DFT results

In the lab, PtSi (Pnma) at ambient pressure shows a volume of 14.79 Å³/atom (diffraction). PET-OMat-S (machine-learned potential) predicts that platinum silicide (PtSi) (space group F-43m) (external pressure of 12 GPa) has a volume per atom of 18.4 Å3/atom.
PET-MAD-S 1.6 (machine-learned potential) gives lanthanum ruthenium silicide (LaRu3Si2) (space group P6/mmm) ((0001) biaxial strain, ε = +1.5%) a strain energy per atom of 1.484 meV/atom and an avg. in-plane stress (+ = tension) of 0.664 GPa.